Benchmark for RbBC4N4 (I41/a)

Density. Calculations give 1.79 g/cm³ with r2SCAN meta-GGA and 1.67 g/cm³ with r2SCAN+rVV10. Measurements give 1.764 g/cm³ (tetragonal, calculated from X-ray cell).

Lattice constant c. Calculations give 14.63 Å with r2SCAN meta-GGA. Measurements give 14.82 Å (X-ray diffraction).

Lattice constant a. Calculations give 7.119 Å with r2SCAN meta-GGA. Experiment gives 7.135 Å (X-ray diffraction).